Simulation summary

1. Ta-Mo compound TaMo in Cmmm, (1 0 0)-oriented surface, 8.0 Å thick film: DFT-PBEsol γ_surf 3.47 J/m²
2. IrCoSi2 (iridium cobalt silicide), film with its surfaces parallel to the (001) planes, ~9 Å thick, outermost Ir replaced by Ru: DFT-PBE calculated band gap 0.00 eV
3. Ga2In6SbAs7 in Amm2: DFT-PBEsol average distance from Sb to its 4 nearest neighbors 2.707 Å
4. Ga2AsSb(11-20) surface in P3m1, 8.4 Å thick film: DFT-PBE γ_surf 0.36 J/m²
5. Pd-Au-Cu-Sn compound PdAuCuSn2 in P3m1, (11-20)-oriented surface, 4.4 Å thick film: DFT-PBEsol γ_surf 0.79 J/m²
6. LiAgTa2O6 (lithium silver tantalum oxide) in R3, point defect V_{O}^0 (4-fold site), supercell size: 40 atoms: DFT-HSE06 calculated largest gap near EF 1.610 eV, calculated energy separation between the highest filled and lowest empty states 1.529 eV
7. HfZrTa2S8 in P2/m, neutral Zr-on-Ta antisite (site 2 of 2), 24-atom cell: AM05 mean density of states in a window of roughly ±0.4 eV centred on EF 0.301 states/eV per atom
8. MnVO4 (manganese vanadium oxide) in Cmmm: PET-OMat-S (machine-learned potential) Hill shear modulus 95.79 GPa, Hill-averaged Young's modulus 248.3 GPa
9. BiSbSe2Te, ultrathin sheet: DFT-r2SCAN ionization potential 5.84 eV
10. SnSiO4 in P2, point defect V_{O}^0 (site 4 of 6), 36-atom supercell, referenced to the pure elements: MACE-MPA-0+D3(BJ) (machine-learned potential) formation energy 2.72 eV
11. InGaAsSb in Pm, point defect V_{In}^0 (site 3 of 3), supercell size: 24 atoms: DFT-PBEsol average outward displacement of the defect's nearest neighbors -0.354 Å, maximum change in position of a host atom 0.583 Å
12. CsCl-type MgRh(1 1 0) surface in Pm-3m, 11.0 Å thick film: DFT-PBE calculated band gap 0.00 eV
13. TaNbCN in Pmm2: DFT-r2SCAN a-axis lattice constant 2.864 Å, unit-cell edge length b 3.000 Å, c 10.37 Å
14. InGaSe2 (indium gallium selenide) in P-3m1, ultrathin sheet, 3 layers thick: HSE06@PBE (remark: doubtful) ionization potential 5.87 eV
15. WCr2Si6 (tungsten chromium silicide) in C222: DFT-PBEsol calculated energy separation between the highest filled and lowest empty states 0.150 eV
16. TiO2-B(1 1 0) surface, 7.1 Å thick film: DFT-PBEsol calculated min. direct gap 2.928 eV; vs lab value: bulk TiO2 (anatase, I41/amd): smallest direct gap = 3.98 eV (experiment quoted from earlier work)
17. CuGaAsBr in R3m, (11-20) surface, 8.1 Å film: DFT-PBE mean NN distance 2.372 Å, slab thickness between the outermost nuclei 6.843 Å, min. internuclear distance 2.308 Å
18. Pb2STe in R-3m, point defect V_{S}^0, supercell size: 28 atoms: DFT-PBEsol calculated largest gap near EF 0.235 eV, calculated energy separation between the highest filled and lowest empty states 0.235 eV
19. Sr2TiSnO6 in P4/mmm: DFT-HSE06 calculated band gap 4.41 eV
20. TaS2 (tantalum sulfide) in R-3m, ultrathin sheet, 1L nanosheet: rev-vdW-DF2 formation energy per atom -1.18 eV atom⁻¹
21. Ni-Al compound NiAl, film with its surfaces parallel to the (110) planes, ~8 Å thick, outermost Al replaced by Ga: DFT-PBEsol mean NN distance 2.435 Å, z_max − z_min of the atomic positions 6.291 Å, minimum distance d_min from a substitution site to any atom in the rest of the slab 2.486 Å
22. diamond cubic Si in Fd-3m, point defect Bi_{Si}, 1/54 substitution: rev-vdW-DF2 calculated largest gap near EF 0.486 eV, calculated energy separation between the highest filled and lowest empty states 0.000 eV; vs lab value: undoped Si (crystalline, Fd-3m): band gap = 1.1 eV
23. Sc2YN3 (scandium yttrium nitride) in P-3m1, (10-10)-oriented surface, 8.5 Å thick film: DFT-PBEsol γ_surf 3.14 J/m²
24. NbSiP in P4/nmm, neutral P vacancy, 24-atom cell: DFT-PBEsol average outward displacement of the defect's nearest neighbors 0.006 Å, maximum change in position of a host atom 0.097 Å
25. Sr-Mg compound SrMg2 in P63/mmc, point defect V_{Sr}^0, 36-atom host supercell, Mg-rich regime: DFT (LDA) formation energy 1.20 eV
26. MgZnO2 (magnesium zinc oxide) in R-3m, (10-10)-oriented surface, 4.4 Å thick film: DFT-PBE CBM depth below vacuum 3.28 eV
27. GaSe, sheet: revPBE+D3(BJ) calculated band gap 2.05 eV
28. InP (indium phosphide) in Imm2, point defect Se_{P}, (110)-oriented, in-plane biaxial strain of -1.2%, 1 of 16 sites doped: PET-OMAD-S (machine-learned potential) ΔE_sub -0.54 eV
29. rock-salt NaBr: DFT-PBE calculated min. direct gap 4.243 eV; vs lab value: band gap = 7.5 eV (NaCl structure)
30. SnGeO4 in Cmmm, (010) surface, 10.0 Å film: rigid-ion Morse (force field) γ_surf 1.95 J/m²
31. GaCl2 (gallium chloride) in Pnna, (0 0 1)-oriented surface, 14.2 Å thick film: HSE06@PBE CBM depth below vacuum 2.94 eV
32. GaAlPSb(11-20) surface in R3m, 8.3 Å thick film: DFT-PBE mean NN distance 2.444 Å, slab thickness between the outermost nuclei 7.310 Å, min. internuclear distance 2.361 Å